B₂AsP in P3m1; HSE06; calculated energy gap 1.7 eV
SrLaZnTaO₆ in P2₁; HSEsol; calculated energy gap 5.6 eV
CrSn₆Ge₆Te₁₃ in P1; r²SCAN; calculated energy gap 0.0 eV
H₄TeO₅ in C2/c; HSE06; calculated energy gap 4.4 eV
Hf₂TaSb₂ in I4/mmm; r²SCAN; calculated energy gap 0.0 eV
BaSrCaH4Cl2 in I4mm; DD-RSH-CAM with spin-orbit coupling; calculated energy gap 4.7 eV
Mg₅SeS₄ in R3m; HSE06+D3; calculated energy gap 3.5 eV
Ga₄Sb₂O₉ in Pbam; HSE06; calculated energy gap 4.0 eV
Mg5InAl9Te20 in I-4; HSE06; calculated energy gap 2.7 eV
Mg₁₆TcAs₇N₂₄ in P1; r2SCANh; calculated energy gap 1.9 eV
Ba18Bi11O44(PO4) in P1; HSE06; calculated energy gap 2.5 eV
K3HI2 in Pnma; HSE06; calculated energy gap 4.1 eV
lead-tin yellow type I (Pb₂SnO₄) in P4₂/mbc; HSE06; calculated energy gap 3.2 eV
Ca7Mn16ZnAs16 in Cm; HSE06; calculated energy gap 0.7 eV
needle-like SrHfSe3 in Pnma; HSE06; calculated energy gap 1.8 eV
CuAl₃PN₅ in P2₁; DD-RSH-CAM with spin-orbit coupling; calculated energy gap 4.8 eV
Ba4V2O8Te in R-3m; G0W0 with spin-orbit coupling; calculated energy gap 3.8 eV
PaSbO₄ in Pna2₁; HSE06; calculated energy gap 4.4 eV
Ba4CrGeS8 in Pmc21; r²SCAN; calculated energy gap 1.0 eV
Bi₂₃MoAs₈Se₂₄ in Cm; HSE06; calculated energy gap 0.4 eV
Al₂S₃ in Cc; r²SCAN; calculated energy gap 3.4 eV [observed: Al2S3 (P61): band gap 4.1 eV]
SrBi2O4 in C2/m; HSE06; calculated energy gap 3.7 eV
PbMgAl₂Mo₃O₁₁ in P6₃mc; HSE06; calculated energy gap 2.3 eV
BaCdO2 in P3121; HSE06; calculated energy gap 3.0 eV
YSI in R3m; HSE06+D3; calculated energy gap 3.6 eV
BeCd7Si8As12P4 in P1; B3LYP; calculated energy gap 1.8 eV
Cs₂Cu₂ThS₄ in Pbam; HSE06; calculated energy gap 2.6 eV
SbO(AsO₄) in P2₁/c; HSE06; calculated energy gap 3.6 eV
K₇NdIrTa₇O₂₄ in P1; r2SCANh (remark: 4f levels left out); calculated energy gap 1.9 eV
InSe in P3̄m1; HSE06; calculated energy gap 0.7 eV [observed: InSe (γ, R3m): band gap 1.25 eV (single crystal, 298 K, PL peak energy, exfoliated multilayer flake about 20 nm thick, photoluminescence)]
MgSnI₄ in Imma; DD-r2SCANH with spin-orbit coupling; calculated energy gap 3.3 eV
Ba2ZnTeO6 in R-3m; r2SCAN+rVV10; calculated energy gap 2.9 eV [observed: band gap 3.52 eV (12-layer polytype, powder, UV-visible absorption)]